At the DFT-PBEsol level, BeSiSb2 (Fdd2) shows a volume per atom of 24.3 Å3/atom. When PbSb2O6 (P-31m) is measured, the volume is 14.49 Å³/atom (diffraction). At the SevenNet-l3i5 (machine-learned potential) level, rosiaite-type lead metaantimonate shows a volume per atom of 15.3 Å3/atom. At the DFT-r2SCAN level, Cr3Ge (#225) (+0.5% biaxial strain in the (111) plane) shows a volume per atom of 13.3 Å3/atom. As measured, Fe2AlB2 (Cmmm) has a volume of 9.28 Å³/atom (diffraction). According to DFT-PBEsol, Fe2AlB2 (#65) has a volume per atom of 8.9 Å3/atom. According to MACE-MPA-0 (machine-learned potential), Li2SiWO6 (R-3) (R-3 order with 0% unlike pairs) has a volume per atom of 10.1 Å3/atom. At the DFT-HSE06 level, NaFeAlH6 (#149) (-1.5% biaxial strain in the (0001) plane) shows a volume per atom of 8.8 Å3/atom. At the LAK level, LiLuNiPb (F-43m) shows a volume per atom of 18.1 Å3/atom. At the PET-MAD-S 1.6 (machine-learned potential) level, Bi2AlS4I (C2/m) (-2% biaxial strain in the (001) plane) shows a volume per atom of 25.5 Å3/atom. According to DFT-PBEsol, Hf2O3 (hafnium sesquioxide) (#12) (-1.5% uniaxial strain along [010]) has a volume per atom of 12.6 Å3/atom. According to EAM (force field), PtNiAl2 (#221) has a volume per atom of 13.9 Å3/atom. At the rev-vdW-DF2 level, Sb4Se3 (#166) (+3% biaxial strain in the (0001) plane) shows a volume per atom of 28.9 Å3/atom. According to SevenNet-l3i5 (machine-learned potential), Cu2CdSe4 (I41/a) (remark: doubtful: it relaxed to a cell whose proportions differ from the given one's by over 8%) has a volume per atom of 22.0 Å3/atom. At the DFT-r2SCAN level, SnAlF5 (#71) shows a volume per atom of 14.8 Å3/atom. At the DFT-PBEsol level, Al4N2AsSb (#156) (at 10 GPa) shows a volume per atom of 14.5 Å3/atom. At the SCAN+rVV10 level, CrV2MoN4 (P-3m1) (+2% biaxial strain in the (0001) plane) shows a volume per atom of 9.0 Å3/atom. At the PET-MAD-S 1.6 (machine-learned potential) level, Cs3PSeS2 (Cm) (Cm order with 67% unlike pairs) shows a volume per atom of 35.8 Å3/atom. According to DFT-PBEsol, Pt3S3TeSe2 (#8) has a volume per atom of 20.2 Å3/atom. At the BLYP level, Ba2FePbS6 (P4/mmm) shows a volume per atom of 28.0 Å3/atom. According to PET-OMAD-S (machine-learned potential), PbCdSn2S4 (#10) has a volume per atom of 23.2 Å3/atom. According to DFT-r2SCAN, CrTi2HfN4 (R3m) has a volume per atom of 9.9 Å3/atom. According to DFT-PBEsol, Pt3CuSn6 (#166) has a volume per atom of 21.2 Å3/atom. According to DFT-r2SCAN, Ni5Si (#12) has a volume per atom of 10.5 Å3/atom. Experiment gives HgTe (F-43m) at ambient pressure a volume of 33.85 Å³/atom (diffraction). At the DFT-r2SCAN level, rock-salt HgTe (Fm-3m) (at 3 GPa) shows a volume per atom of 27.0 Å3/atom. At the r2SCAN+rVV10 level, C3H3P7S3 (#2) shows a volume per atom of 16.6 Å3/atom.